First-principles data

| formula | symmetry | case | method | remark | result | experiment |
|---|---|---|---|---|---|---|
| ordered Ga0.2Al0.8P | Imm2 | - | PET-MAD-S 1.6 (machine-learned potential) | - | polycrystalline shear modulus in the Voigt-Reuss-Hill approximation 47.99 GPa; aggregate Young's modulus Y (VRH) 119.9 GPa; Hill-averaged Poisson ratio 0.249; estimated Vickers hardness (empirical correlation) 7.246 GPa; v_L (polycrystal) 7.300 km/s; S-wave velocity of the polycrystalline material 4.218 km/s | - |
| ScGaO3 | R-3c | - | r2SCAN | - | hole conductivity effective mass (directional harmonic mean) 1.190 m_0 | - |
| Cd4SSe2Te | R3m | +1% biaxial strain in the (10-10) plane | HISS | - | theoretical band-gap energy 1.06 eV | - |
| ordered Hf0.25Ti0.75N | Pmm2 | - | PBEsol | - | mean density of states in a window of roughly ±0.2 eV centred on E_F 0.330 states/eV per atom | - |
| MgCN2 | R-3m | +2% [0001] uniaxial strain | LDA | - | strain energy E_s 4.856 meV atom⁻¹; σ (uniaxial, tension positive) 7.433 GPa | - |
| SnZnS2 | P3m1 | - | PET-MAD-S 1.6 (machine-learned potential) | - | atomic volume 23.0 Å³/atom | - |
| Fe2Co | I4/mmm | at 16 GPa | MACE-MPA-0 (machine-learned potential) | without LO-TO splitting | highest optical phonon frequency at Γ 288 cm⁻¹ | - |
| B19 TiPt | - | under biaxial strain of -2% in the (001) plane | MACE-MPA-0 (machine-learned potential) | - | atomic volume 15.3 Å³/atom | unstrained TiPt (Pm-3m): volume 16.26 Å³/atom (diffraction) |